DFT results

Crystal  Space group  Case  measured  Functional  Remark  Result
KScSe2  R-3m  (11-20) surface, 9.9 Å film  -  PET-MAD-S 1.6 (machine-learned potential)  -  surface energy 0.59 J/m²
TaRhP  Pnma, No. 62  -  band gap = 0 eV (C37 (Co2Si type), a metal, no gap)  HISS  -  calculated band gap 0.00 eV
CaTaGe  P4/nmm  (101) surface, 10.8 Å film  -  DFT (r2SCAN)  -  electronic DOS in a window of about ±0.2 eV centered on the Fermi energy 0.546 states/eV per atom
YRh7  Fm-3m, No. 225  Pd incorporated on the Rh sublattice (next to 12 Rh), 1 of 28 replaced  -  SOGGA  -  substitution energy E_sub 0.29 eV
TiRh2Al(100)  I4/mmm, No. 139  d_slab = 8.2 Å  -  DFT (LDA)  doubtful: it includes the strain energy of another functional's geometry  surface energy 2.53 J/m²
CaCu2S2  P-3m1, No. 164  -  a = 3.94, c = 6.523 Å (single crystal, single-crystal X-ray diffraction)  DFT (r2SCAN)  -  cell length a 3.894 Å; c-axis lattice parameter 6.507 Å
Ga4P3As  Pm, No. 6  neutral As interstitial, supercell size: 32 atoms, reference: pure elements  -  DFT (PBEsol)  doubtful  formation energy 3.77 eV
Ba2AgO4(001)  I4/mmm, No. 139  d_slab = 12.9 Å  -  DFT (PBEsol)  -  surface energy 0.49 J/m²
Mg2Co3CuO8  R3m, No. 160  -  -  OFR2  -  largest single-site spin moment (m_max) 0.464 μB
VSn2PtSe8  P2/m, No. 10  N incorporated on the Se sublattice (next to 1 Pt and 2 Sn), 1 of 16 replaced  -  rVV10  -  electronic DOS in a window of about ±0.4 eV centered on the Fermi energy 0.396 states/eV per atom; DOS spin polarization near EF 33.42 %; total spin magnetic moment of the cell 1.451 μB; largest single-site spin moment (m_max) 1.119 μB
GeSiO4  Pc, No. 7  -  -  LAK  doubtful  hole effective mass mh* harmonically averaged over directions 3.636 mₑ
HfCrAlC  P-6m2, No. 187  -  -  hybrid DFT (HSE06)  -  electronic DOS in a window of about ±0.4 eV centered on the Fermi energy 0.261 states/eV per atom; DOS spin polarization near EF 1.51 %; largest single-site spin moment (m_max) 2.320 μB
RhNi3  Pm-3m, No. 221  -  -  DFT (PBEsol)  -  E_form 0.04 eV per atom
Ag2AlGaSSe3  P1, No. 1  -  -  DFT (PBEsol)  -  hole effective mass mh* harmonically averaged over directions 0.302 mₑ; modulus of rigidity (Hill average) 17.74 GPa; VRH-averaged elastic modulus E 47.62 GPa; ω_max(Γ) of the simulation cell 403.3 cm-1; median energy of optical excitations 4.683 eV; Ag2Al2SSe3–Ag2Ga2SSe3 mixing energy (C2 endmembers as reference) 1.374 meV atom⁻¹
Zr4Ag3  I4/mmm  -  -  DFT (PBEsol)  -  wavenumber of the lowest-lying optical phonon at the Brillouin zone centre (negative if imaginary) 77.49 cm-1
SiC  P3m1  Be substituting for Si (site 1 of 5), 20% Be  undoped SiC (phase not stated): band gap = 3.0 eV (indirect, at low temperature)  DFT (LDA)  -  calculated largest spacing between adjacent energy levels near the Fermi level 0.808 eV; calculated energy gap between occupied and unoccupied states 0.000 eV
Ti2CoNiSi2  Pmc21  -  -  DFT (r2SCAN)  -  density 5.792 g cm⁻³; mean nearest-neighbour distance 2.378 Å; cell length a 3.648 Å; lattice parameter b 6.919 Å; c-axis lattice parameter 6.124 Å; average distance from Co to its 4 nearest neighbors 2.287 Å
CsKNH5  Cm, No. 8  -  -  DFT (PBEsol)  -  mean electronic dielectric constant ε∞ 2.864; direction-averaged n(0) 1.692
TiTaRu2  Cmmm  Ni substituting for Ru (site 1 of 2), 1 in 12  -  HISS  -  electronic DOS in a window of about ±0.4 eV centered on the Fermi energy 0.301 states/eV per atom
Mg4La4BiSb3O2  Amm2, No. 38  -  -  hybrid DFT (HSE06)  -  E_form -1.46 eV per atom
Ca3Pd2Ag  P4/mmm  -  -  DFT (PBEsol)  -  electronic DOS in a window of about ±0.2 eV centered on the Fermi energy 0.379 states/eV per atom
Sc8P3Te3S  R-3m, No. 166  neutral P interstitial, calculated in a cell of 30 atoms  -  r2SCAN+rVV10  -  electronic DOS in a window of about ±0.4 eV centered on the Fermi energy 0.445 states/eV per atom
Al2BPAs2(11-20)  P3m1, No. 156  d_slab = 5.6 Å  -  DFT (r2SCAN)  -  electron affinity (EA) 4.36 eV
NaAgIn2Te4  I-42m, No. 121  -  -  HISS  -  me* 0.14 mₑ